| crystal | space group | system | functional | computed bandgap [eV] | measured |
|---|---|---|---|---|---|
| Tl3VSe4 | I-43m, No. 217 | +4.5% biaxial strain in the (111) plane | LDA | 1.4 | - |
| Pt4Se3S | I-42m, No. 121 | - | HSE06 | 1.1 | - |
| RbK2OCl | P4/mbm, No. 127 | - | RS-DDH | 3.5 | - |
| Ti4Ru4C3N | I4mm, No. 107 | - | HISS | 0.0 | - |
| MgTe | P42/mnm, No. 136 | at 2 GPa | HSE06 | 3.5 | MgTe (phase not stated) at ambient pressure: band gap = 3.6 eV |
| MnCo2InGa2 | I4/mmm, No. 139 | - | PBEsol | 0.0 | - |
| Sr6S5Te | C2/m | - | HSE06 | 3.1 | - |
| PbFCl-type LaSeF | P4/nmm, No. 129 | - | r2SCAN | 1.6 | band gap = 2.3 eV (powder, diffuse reflectance) |